SnSi2 (space group #12) was studied in MACE-MPA-0 (machine-learned potential), where its cell volume per atom equals 25 Å^3/atom. In experiments on AlAs (F-43m), the volume is 22.67 Å³/atom (diffraction). Within r2SCAN+D3(BJ), wurtzite AlAs (space group P63mc) is found to have a cell volume per atom of 23 Å^3/atom.